Calculated properties

LDA predicts that Sc2Ge2S5 (P-3m1) has a directionally averaged hole effective mass (harmonic mean) of 0.395 m_e, a Voigt–Reuss–Hill shear modulus of 30.69 GPa, an E_VRH of 77.50 GPa, a stiffness matrix element C11 of 128.9 GPa and a stiffness matrix element C12 of 34.76 GPa.
r2SCAN predicts that HfTi3O8 (Immm) (+2.4% biaxial strain in the (001) plane) has a lattice parameter along the a axis of 6.200 angstrom, a unit-cell edge length b of 6.718 angstrom, a lattice constant c of 6.557 angstrom, a density of 5.474 g cm⁻³, a mean distance to the closest neighbouring atom of 1.990 angstrom and a shortest Ti–X distance (X in the first shell) of 1.973 angstrom.
rVV10 gives alpha-BeCl2 (Ibam) a calculated bandgap of 6.2 eV.
PBEsol predicts that HfSiC2 (P6_3mc) (ε_biax = +1% in the (10-10) plane) (remark: doubtful) has a static k value of 19.
PBE+U gives Na3Gd3WSi4 (P3m1) a lattice parameter along the a axis of 9.819 angstrom and a lattice constant c of 6.119 angstrom.
As measured, unstrained ZnAl2O4 (Fd-3m) has a volume of 9.44 Å³/atom (diffraction). PBE gives ZnAl2O4 spinel (Fd-3m) (-0.8% uniaxial strain along [001]) a V/N of 10 Å3/atom.
When unstrained FeP (MnP type, Pnma) is measured, the ordered moment is 0.41 μB (for Fe, double-helix order). PBEsol predicts that MnP-type FeP (Pnma) (ε_biax = -1% in the (001) plane) (remark: not the ground state) has a DOS near EF (about ±0.2 eV) of 0.429 states/eV per atom, an electron spin polarization in an energy window around EF of -34.59 %, a largest on-site spin moment of 0.353 μB, an energy relative to the unstrained structure of 2.890 meV atom⁻¹ and an average in-plane normal stress (+ tensile, − compressive) of -4.411 GPa.
PBEsol gives GaAl2B2N5 (R3m) (R3m order with 0% unlike pairs) a V/N of 9 Å3/atom.